Calculated properties

| Formula | Space group | System | Functional | Result | measured |
|---|---|---|---|---|---|
| RhPtPb4 | Cmme | - | MACE-MPA-0 (machine-learned potential) | B0 72 GPa | - |
| RbCl | P63/mmc | - | PBE | volumetric mass density 2.179 g/cm3; average nearest-neighbor distance 3.269 Å; cell length a 5.662 Å; lattice parameter c 6.638 Å; mean Cl-site bond distance (CN = 5) 3.289 Å | RbCl (Fm-3m): density = 2.8256 g/cm³ (210 K) |
| K5PS4Cl2 | Amm2 | - | r²SCAN | volumetric mass density 1.919 g/cm3; average nearest-neighbor distance 2.658 Å; cell length a 9.323 Å; lattice parameter b 10.57 Å; lattice parameter c 7.476 Å; average K-site bond length (first coordination sphere) 3.117 Å | - |
| RbPbI2Br | Pmmm | under an applied pressure of 3 GPa | revTPSS | atomic volume 39 Å^3/atom | - |
| LaAlO3 | R3m | - | SevenNet-0+D3(BJ) (machine-learned potential) | atomic volume 13 Å^3/atom | LaAlO3 (Pm-3m): volume = 11.11 Å³/atom (diffraction) |
| Mo2SSeTe2 | P3m1 | - | PW91 | calculated smallest direct gap 0.390 eV | - |
| In6AlAs7 | Cm | under uniaxial strain of -0.8% in the [100] direction | PBEsol | atomic volume 27 Å^3/atom | - |
| SrSc2Si2 | P4mm | - | PBE | ΔHf -0.3 eV atom⁻¹ | - |